PET-MAD-S 1.6 (machine-learned potential) predicts that CaGeTe2 [P4/mmm] has a formation energy per atom of -0.9 eV atom⁻¹.
r2SCAN+D3(BJ) predicts that BrCaNSr [No. 166] has an average high-frequency dielectric constant of 4.574, a direction-averaged n(0) of 2.139 and a double refraction (ne − no) of -0.045.
HSE06+BSE gives F6HgPb [No. 148] an electron–hole binding energy of the lowest direct excitonic state of 0.836 eV.
r2SCAN meta-GGA predicts that Au4HfMn [No. 123] (external pressure of 16 GPa) has a cell volume per atom of 16 Å3/atom.
DFT (PBEsol) gives CaCuLaPd [No. 38] a frequency of the lowest Γ-point optical mode (negative values denote imaginary frequencies) of 91.97 1/cm.
PET-OMat-S (machine-learned potential) predicts that AuCa2Zn2 [No. 71] has a frequency of the lowest Γ-point optical mode (negative values denote imaginary frequencies) of 40.63 1/cm.
DD-r2SCANH predicts that AsB2Sb [No. 115] (uniaxially strained by -2.25% along [001]) has a computed smallest direct gap of 1.195 eV.
WC predicts that MgS5Sr4 [No. 139] has a cell volume per atom of 25 Å3/atom.
r2SCAN meta-GGA gives AlIn2Mg [No. 119] ((001) biaxial strain, ε∥ = +3%, ε⊥ = 0) a density of states within about 0.2 eV of the Fermi energy of 0.387 states/eV per atom, a mean Fermi velocity ⟨vF⟩ of 12.63 10⁵ m/s and a direction-averaged in-plane stress σip (positive for tension) of 2.860 GPa.
HSE06 hybrid DFT predicts that strontium metatantalate [No. 12] (+3.6% [100]/[010] shear strain) has a computed electronic band gap of 5.8 eV. When unstrained SrTa2O6 (Pnma) is measured, the band gap is 4.4 eV (powder, diffuse-reflection absorption spectroscopy).
MACE-MPA-0 (machine-learned potential) gives Ga2O5Zn2 [No. 160] (+1.5% (10-10) biaxial strain) a cell volume per atom of 12 Å3/atom.
r2SCAN meta-GGA gives C6MoNb2TaTi2 [No. 5] (-1% (001) biaxial strain) a cell volume per atom of 11 Å3/atom.
r2SCAN meta-GGA predicts that Cu3Sn [I4/mmm] (on the lattice of Cu3Ge) has a mean NN distance of 2.592 Å and a mean distance between the tin site and the 12 closest atoms of 2.596 Å.
r2SCAN meta-GGA gives Na3NbS2Se2 [No. 42] a hole effective mass (harmonic mean over directions) of 0.773 m_0.
revPBE0 gives ordered MgSe0.5Te0.5 [No. 156] (external pressure of 6 GPa) a computed electronic band gap of 3.7 eV.
r2SCAN meta-GGA gives O16Sc7Sr4Y [No. 6] an average distance between Y and its 6 nearest neighbours of 2.245 Å and an average distance between Sc and its 6 nearest neighbours of 2.147 Å.